Computed values

[PBEsol0+SOC] monoclinic Mg2Si2PSb3 [C2]: calculated band gap = 1.82 eV
[DSH] Y2AlInBr8 [P-1], on the lattice of Y2AlInI8: calculated band gap = 4.23 eV
[MS-B86bl] GaPO4 [F-43m]: calculated band gap = 4.88 eV; vs experimental value: GaPO4 (P3121): band gap = 7.1 eV
[PBE0] trigonal NaGeO6I [P312]: calculated band gap = 5.47 eV
[HSE06] orthorhombic YPb2 [Cmcm], -1.5% (100) biaxial strain: calculated band gap = 0.00 eV
[AM05] NbSi2 [P21/m]: calculated band gap = 0.00 eV; vs experimental value: NbSi2 (P6222): band gap = 0 eV (a metal, no gap)
[PBEsol] monoclinic Ga2Sc3N5 [C2/m]: calculated band gap = 0.76 eV
[HISS+SOC] tetragonal WPtCu [P4/nmm], +1% (110) biaxial strain: calculated band gap = 0.00 eV